As measured, MnB2 (P6/mmm) has a density of 5.3 g/cm³. DFT-r2SCAN gives MnB$_2$ [Pmmn] a density of 5.449 g cm⁻³, a ⟨d$_{NN}$⟩ of 1.880 Å, a cell parameter a of 2.828 Å, a b-axis lattice constant of 4.319 Å, a c-axis lattice parameter of 3.820 Å and an average Mn-site bond length (8 nearest neighbors) of 2.102 Å. DFT-r2SCAN predicts that VPtS$_3$Se [P3m1] (spin-unpolarized) has a density of states N(E) averaged over approximately E$_F$ ± 0.4 eV of 0.439 states/eV per atom. DFT-r2SCAN predicts that Ag$_4$AuIn$_3$ [P2/m] (using the Ag$_4$CuIn$_3$ cell parameters) has a density of states N(E) averaged over approximately E$_F$ ± 0.2 eV of 0.229 states/eV per atom. DFT-PBEsol gives PbO$_2$ [I4/m] an electron effective mass of 0.30 m_0. DFT-PBEsol gives RbPtF6 [R-3m] a mean atomic volume of 16.4 Å^3/atom. DFT-r2SCAN gives V$_2$TiZr$_2$N$_5$ [R3m] (-1.5% [0001] uniaxial strain) a mean atomic volume of 10.2 Å^3/atom. MACE-MPA-0 (machine-learned potential) gives YbCuIn2 [Cmcm] a heat of formation of -0.38 eV atom⁻¹. BLYP gives MgZrZn [P4/nmm] a density of states N(E) averaged over approximately E$_F$ ± 0.2 eV of 0.625 states/eV per atom. When AgAlTe2 (I-42d) at ambient pressure is measured, the band gap is 2.27 eV (300 K, room-temperature measurement quoted from Tell et al.). DFT-PBEsol predicts that AgAlTe$_2$ [I-42d] (external pressure of 3 GPa) has a computed band gap of 1.31 eV. DFT-PBEsol predicts that PbMn2S6 [P-31m] (remark: not the ground state) has a lowest optical-branch frequency at the BZ center (negative for an imaginary mode) of 49.95 cm-1. Measurements on C5BCl2MnO5 (Fdd2) at ambient pressure find a volume of 17.30 Å³/atom (173 K, diffraction). rVV10 predicts that C5BCl2MnO5 [Fdd2] (at 2 GPa) has a mean atomic volume of 14.8 Å^3/atom. DFT-PBEsol predicts that Fe$_2$Mn$_3$Pt [P-3m1] ((0001) biaxial strain, ε = -1.2%) (remark: doubtful) has an E$_{strained}$ − E$_{unstrained}$ of 5.515 meV atom⁻¹.